RuPd5 (P-62m), -1.5% uniaxial strain along [11-20] by MACE-MPA-0 (machine-learned potential) => cell volume per atom 15.1 Å³/atom
Sn6Se2Te3S (C2) by HSE06 hybrid DFT (remark: doubtful: the cell isn't fully relaxed) => cell volume per atom 29.9 Å³/atom
dimanganese nitride (P6₃/mmc, hexagonal), ε_biax = +2.4% in the (0001) plane by OFR2 => cell volume per atom 8.9 Å³/atom
LaAgCdSb₂ (P3m1, trigonal) by PET-OMat-S+D3(BJ) (machine-learned potential) => cell volume per atom 27.8 Å³/atom
Rb₂CdO₂ (I4/mmm, tetragonal) by r2SCAN meta-GGA => cell volume per atom 24.5 Å³/atom
CaY₂P (R3̄m, rhombohedral) by DFT (PBEsol) => cell volume per atom 30.5 Å³/atom
Ir₂CuMg (Cmm2, orthorhombic) by r2SCAN meta-GGA => cell volume per atom 14.4 Å³/atom
Ta₄GaZnC₂ (P6̄m2, hexagonal) by PET-OMat-S (machine-learned potential) => cell volume per atom 14.5 Å³/atom
LaPd₂ (Fd3̄m, cubic) by SevenNet-0 (machine-learned potential) => cell volume per atom 20.1 Å³/atom
magnesium metasilicate (Ibam, orthorhombic) by r2SCAN meta-GGA => cell volume per atom 14.0 Å³/atom [experiment: MgSiO3 (Pbca): volume = 10.42 Å³/atom (diffraction)]
SnPb₂O₄ (P1, triclinic) by vdW-DF3-opt1 => cell volume per atom 17.7 Å³/atom
RbBrF₂ (R3̄m, rhombohedral), ε_biax = -2.25% in the (0001) plane by SevenNet-l3i5 (machine-learned potential) => cell volume per atom 27.8 Å³/atom
Au3In (Pmmn), -2% uniaxial strain along [001] by r2SCAN meta-GGA => cell volume per atom 18.4 Å³/atom [experiment: unstrained Au3In (Pmmn): volume = 17.98 Å³/atom (diffraction)]
Ca₂La₄In₂SO (I4/mmm, tetragonal) by DFT (PBEsol) => cell volume per atom 27.4 Å³/atom
Ag₃AsSe₄ (P4̄3m, cubic), ε_biax = -1.6% in the (111) plane by r2SCAN meta-GGA => cell volume per atom 25.8 Å³/atom
WMoIrCu (Pmmm) by HSE12 => cell volume per atom 14.1 Å³/atom
fct iron platinum by HSE06 hybrid DFT => cell volume per atom 14.2 Å³/atom [experiment: volume = 13.70 Å³/atom (diffraction)]
HfTiRuN₃ (I4mm, tetragonal) by MACE-MPA-0 (machine-learned potential) => cell volume per atom 10.5 Å³/atom
CdZn₄S₃Te₂ (R3m, rhombohedral) by Stillinger-Weber (force field) => cell volume per atom 24.2 Å³/atom
zinc tin phosphide (P4̄m2, tetragonal) by r2SCAN meta-GGA => cell volume per atom 22.6 Å³/atom
Mg4TeSe3 (Pm-3m) by HISS => cell volume per atom 21.9 Å³/atom
Ta₁₀VCr (C2/m, monoclinic) by PET-OMat-S (machine-learned potential) => cell volume per atom 17.4 Å³/atom
TaTiN (P31m) by r2SCAN-L => cell volume per atom 12.8 Å³/atom
TiPtSSe₃ (Pm, monoclinic), ε_biax = +0.75% in the (100) plane by BEEF-vdW => cell volume per atom 23.4 Å³/atom
Tl₃GaO₄Cl₄ (Fmm2, orthorhombic) by rVV10 => cell volume per atom 20.4 Å³/atom
palladium silicide (I4/mmm, tetragonal) by DFT (PBEsol) => cell volume per atom 15.1 Å³/atom [experiment: Pd2Si (P-62m): volume = 13.94 Å³/atom (diffraction)]
BeGaB (F-43m) by DFT (PBEsol) => cell volume per atom 10.2 Å³/atom
SrFeRhP₂ (I4̄m2, tetragonal) by HSE06 hybrid DFT => cell volume per atom 17.2 Å³/atom
bismuth niobate (C2/c, monoclinic) by LC-ωPBE => cell volume per atom 12.9 Å³/atom [experiment: BiNbO4 (P-1): volume = 13.55 Å³/atom (diffraction)]
MgCdSe₂ (R3m, rhombohedral), -3.6% [0001] uniaxial strain by DFT (PBEsol) => cell volume per atom 26.8 Å³/atom
Ta2NbV2 (Amm2) by PET-MAD-S 1.6 (machine-learned potential) => cell volume per atom 16.4 Å³/atom
Pd2Sn3 (P-3m1) by WC => cell volume per atom 21.1 Å³/atom